Q: What does PBEsol give for NbNiGe (P-62m)?
A: The average volume per atom is 14.0 Å3/atom.

Q: What does SevenNet-l3i5 (machine-learned potential) give for Au4Pd3 (#139)?
A: The average volume per atom is 16.9 Å3/atom.

Task: estimate the AM05 result for Zn2SnO4 (zinc orthostannate) (#121).
Answer: average volume per atom 14.1 Å3/atom

Task: estimate the LDA result for Sr2IrZn (#38).
Answer: average volume per atom 25.2 Å3/atom

Q: What does SevenNet-l3i5 (machine-learned potential) give for L10 CoPt (P4/mmm)?
A: The average volume per atom is 13.6 Å3/atom.
In the lab, it shows a volume of 13.34 Å³/atom (diffraction).

Task: estimate the r²SCAN-L result for Li2UO4 (lithium uranate) (#139).
Answer: average volume per atom 13.9 Å3/atom
Experiment gives Li2UO4 (Pnma) a volume of 11.73 Å³/atom (diffraction).

Q: What does r2SCAN give for MgCd4S2Se3 (#160) (-1.5% strain applied along the [0001] axis)?
A: The average volume per atom is 26.7 Å3/atom.

Q: What does LC-ωPBE give for antifluorite lithium telluride (#225) ((001) in-plane biaxial strain of -1.5%)?
A: The average volume per atom is 21.7 Å3/atom.
Measurements on unstrained Li2Te (Fm-3m) find a volume of 22.93 Å³/atom (diffraction).

Q: What does PET-MAD-S 1.6 (machine-learned potential) give for RbCd4P2Bi (R-3m)?
A: The average volume per atom is 28.1 Å3/atom.

Task: estimate the PET-OMAD-S+D3(BJ) (machine-learned potential) result for Al4Se3S3 (Cm) (+0.5% uniaxial strain along [001]).
Answer: average volume per atom 20.0 Å3/atom

Task: estimate the vdW-DF3-opt1 result for Xe (P63/mmc) (at 4.5 GPa).
Answer: average volume per atom 39.6 Å3/atom

Q: What does BEEF-vdW give for TlLiMg3O4 (Cm)?
A: The average volume per atom is 13.2 Å3/atom.

Q: What does r²SCAN+D4+SOC give for LaGaZn (#12)?
A: The average volume per atom is 22.2 Å3/atom.

Q: What does vdW-DF-cx give for Ti3Fe2Ga (P4/mmm)?
A: The average volume per atom is 13.4 Å3/atom.

Task: estimate the SevenNet-0 (machine-learned potential) result for Sr5Te4Se (#12).
Answer: average volume per atom 36.7 Å3/atom

Q: What does SevenNet-0 (machine-learned potential) give for La5ScIn2N2 (#139)?
A: The average volume per atom is 25.6 Å3/atom.

Task: estimate the Stillinger-Weber (force field) result for CdZn3Se4 (#25).
Answer: average volume per atom 23.9 Å3/atom

Task: estimate the PET-MAD-S 1.6 (machine-learned potential) result for SiGe2 (#164).
Answer: average volume per atom 21.9 Å3/atom

Task: estimate the r2SCAN result for Cd3N2 (cadmium nitride) (#194).
Answer: average volume per atom 16.3 Å3/atom

Q: What does CAM-B3LYP give for BaCa2MgSi2O8 (#147)?
A: The average volume per atom is 12.4 Å3/atom.
In the lab, it shows a volume of 12.38 Å³/atom (diffraction).

Q: What does MACE-MPA-0 (machine-learned potential) give for LaTiPd2 (#123)?
A: The average volume per atom is 19.7 Å3/atom.

Q: What does HISS give for SnGe2O6 (Ima2)?
A: The average volume per atom is 14.3 Å3/atom.

Q: What does rev-vdW-DF2 give for SbSBr (antimony sulfobromide) (#156)?
A: The average volume per atom is 28.1 Å3/atom.
In the lab, SbSBr (Pnma) shows a volume of 26.01 Å³/atom (diffraction).

Q: What does MACE-MPA-0 (machine-learned potential) give for Ta5NbC3 (#156)?
A: The average volume per atom is 13.9 Å3/atom.

Q: What does Stillinger-Weber (force field) give for Zn2Hg2Se2STe (#6)?
A: The average volume per atom is 25.9 Å3/atom.

Task: estimate the rMS-RPBEl result for HfZrTi2As2 (#107) (at a pressure of 2.5 GPa).
Answer: average volume per atom 17.2 Å3/atom

Q: What does PBEsol+D3 give for cubic stannic oxide (#205) (+1% strain applied along the [111] axis)?
A: The average volume per atom is 11.4 Å3/atom.
In experiments on unstrained SnO2 (P42/mnm), the volume is 11.91 Å³/atom (diffraction).

Q: What does PBEsol give for TaNbP2 (#25)?
A: The average volume per atom is 15.5 Å3/atom.

Q: What does r2SCAN give for EuAgSeF (P4/nmm)?
A: The average volume per atom is 19.7 Å3/atom.
Experiment gives it a volume of 19.89 Å³/atom (293 K, diffraction).

Q: What does LDA give for CuH2N (#113) (remark: doubtful: it relaxed to a cell whose proportions differ from the given one's by over 8%)?
A: The average volume per atom is 6.6 Å3/atom.

Task: estimate the r2SCAN result for ilmenite-type sodium niobium oxide.
Answer: average volume per atom 12.8 Å3/atom
In experiments on NaNbO3 (R-3), the volume is 12.83 Å³/atom (diffraction).

Task: estimate the vdW-DF3-opt2 result for K3Ag3P2 (#166).
Answer: average volume per atom 25.9 Å3/atom